{"formula": "Tl2DyCuSe3", "sg": "R3m", "xc": "DFT-r2SCAN", "average volume per atom [Å³/atom]": 26.8}
{"formula": "B₂CsO₆Ta", "sg": "R3m", "xc": "DFT-r2SCAN", "average volume per atom [Å³/atom]": 15.8, "expt.": "B2CsO6Ta (Pmn21): volume 14.41 Å³/atom (diffraction)"}